DFT results

According to DFT (PBEsol), Li2FeO3 (space group C2/m) ((001) plane strained biaxially by +2%) has a mean density of states in a window of roughly ±0.4 eV centred on E_F of 0.414 states/eV per atom, a maximum atom-resolved spin moment of 1.685 Bohr magnetons, an E_strained − E_unstrained of 5.493 meV atom⁻¹ and an average in-plane stress (tensile positive) of 5.819 GPa.
According to r2SCAN+SOC, AuSi4 (space group Ccce) has a mean density of states in a window of roughly ±0.4 eV centred on E_F of 0.351 states/eV per atom.
According to DFT (r2SCAN), Ca3FeN3 (space group P6_3/m) has a mean density of states in a window of roughly ±0.4 eV centred on E_F of 0.221 states/eV per atom and a maximum atom-resolved spin moment of 2.062 Bohr magnetons.
According to TPSS, CoPt (space group P63/mmc) (spins alternating (10-10) planes) has a mean density of states in a window of roughly ±0.4 eV centred on E_F of 1.400 states/eV per atom and a maximum atom-resolved spin moment of 1.709 Bohr magnetons. In the lab, CoPt (P4/mmm) shows an ordered moment of 1.7 μB (for Co, on a powder).
According to DFT (PBEsol), Nb3TiO8 (space group Cmmm) (-4.5% axial strain in the [010] direction) has a mean density of states in a window of roughly ±0.4 eV centred on E_F of 0.620 states/eV per atom.
At the LDA (VWN) level, HfNb2Mo3N6 (space group P3m1) shows a mean density of states in a window of roughly ±0.4 eV centred on E_F of 0.467 states/eV per atom.
According to r2SCAN+rVV10, In2Al4N5Sb (space group P3m1) ((0001) plane strained biaxially by -2%) has a mean density of states in a window of roughly ±0.4 eV centred on E_F of 0.097 states/eV per atom.
According to DFT (PBE), WMo3 (space group P-1) has a mean density of states in a window of roughly ±0.4 eV centred on E_F of 0.609 states/eV per atom.
According to DFT (LDA), CdZnPBr (space group Cm) has a mean density of states in a window of roughly ±0.4 eV centred on E_F of 0.087 states/eV per atom.
At the TPSS level, Al6N3P2As (space group P3m1) shows a mean density of states in a window of roughly ±0.4 eV centred on E_F of 0.057 states/eV per atom.
According to DFT (PBEsol), W4GaSe8 (space group F-43m) (remark: doubtful) has a mean density of states in a window of roughly ±0.4 eV centred on E_F of 0.383 states/eV per atom.
At the rev-vdW-DF2 level, ζ-Fe2N-type tungsten hemicarbide ((001) plane strained biaxially by -2.4%) shows a mean density of states in a window of roughly ±0.4 eV centred on E_F of 0.469 states/eV per atom.